According to MACE-MPA-0 (machine-learned potential), HfNb2TiSi4 (R3m) has a shear modulus (Hill average) of 64.07 GPa, a Young's modulus (Hill average) of 163.7 GPa, an elastic constant C11 of 200.2 GPa, an elastic constant C12 of 61.57 GPa, an elastic constant C13 of 100.7 GPa and an elastic constant C33 of 175.8 GPa.

According to SevenNet-l3i5 (machine-learned potential), SrMgGe (No. 216) (in the unit cell of CaMgGe) has a bulk modulus of 69 GPa.

At the DFT-LDA level, CdI2-type stannic selenide (+1% uniaxial deformation along [11-20]) shows an energy relative to the unstrained cell of 0.679 meV/atom and a uniaxial stress, positive in tension of 0.881 GPa.

At the DFT (PBEsol) level, Mo₆PtAl (No. 115) (+1.5% uniaxial deformation along [100]) shows a lattice constant c of 9.872 Å, a density of 10.88 g/cm³, a mean distance to the nearest neighbour of 2.531 Å, a shortest distance from Pt to its first shell of neighbours of 2.757 Å, a longest distance from Pt to its first shell of neighbours of 2.799 Å and a mean transverse strain of -0.333 %.

According to r2SCAN+D3(BJ), zinc metagermanate (No. 160) has a formation energy of -1.46 eV per atom.

According to DFT (PBE), HfTaSe₂Te₂ (No. 8) (remark: doubtful: it includes the strain energy of another functional's geometry) has a formation energy of -0.75 eV per atom.

According to DFT (PBE), HfTi₂VSe₈ (No. 10) has a net magnetic moment of 0.09 μB per atom.

At the DFT (PBE) level, MoNbCN (No. 160) (P = 12 GPa) shows a volume of 10.5 Å³ per atom.

According to HSE06@PBE, Mg6CdZnSe8 (Cmmm) (-0.5% biaxial strain in the (100) plane) has a computed smallest direct gap of 1.168 eV.

According to MACE-MPA-0 (machine-learned potential), ZnIn₂GeO₆ (No. 187) (remark: without LO-TO splitting) has a highest zone-center phonon frequency of 727 cm⁻¹.

According to CHGNet 0.3.0 (machine-learned potential), MgMnOS (Cm) (+1.2% uniaxial strain along [100]) has an energy relative to the unstrained cell of 0.484 meV/atom and a uniaxial stress, positive in tension of 0.557 GPa.

At the r2SCAN+rVV10 level, silicon(IV) oxide (No. 181) ((0001) plane strained biaxially by -0.8%) shows a volume of 13.5 Å³ per atom. Measurements on unstrained SiO2 (P6222) find a volume of 13.23 Å³/atom (diffraction).